* GeSiO4 (Cmmm): GW (G0W0@PBE) calculated smallest direct gap 4.927 eV
* ZrHfS2Se2 (P3m1), +2.4% biaxial strain in the (0001) plane: GW (G0W0@PBE) calculated smallest direct gap 1.875 eV
* WSSe (R3m), at 2 GPa: HSE06@PBE calculated smallest direct gap 2.373 eV [experiment: WSSe (alloy, P63/mmc): optical gap = 1.77 eV (1 layer, micro-photoluminescence peak)]
* Ge8SSe4Te3 (Pm), +1.5% uniaxial strain along [010]: HSE06@PBE calculated smallest direct gap 0.851 eV
* Zr2BiKO6 (P4/mmm): HSE06@PBE calculated smallest direct gap 4.056 eV
* Ag3Cl2Br (P-6m2): PBE+D3(BJ) calculated smallest direct gap 0.727 eV
* HfSn4S8Se2 (P3m1): HSE06@PBE calculated smallest direct gap 1.913 eV
* PdCdO2 (Pmna): PBE calculated smallest direct gap 0.944 eV
* Sn3GeO4 (Cm): HSE06@PBE calculated smallest direct gap 2.579 eV
* Ga3In3P5As (P3m1): r²SCAN calculated smallest direct gap 0.481 eV
* Ti2HfSr3O9 (P4/mmm): LDA calculated smallest direct gap 2.044 eV
* Sn3ZnO4 (P4mm): HSE06@PBE calculated smallest direct gap 2.297 eV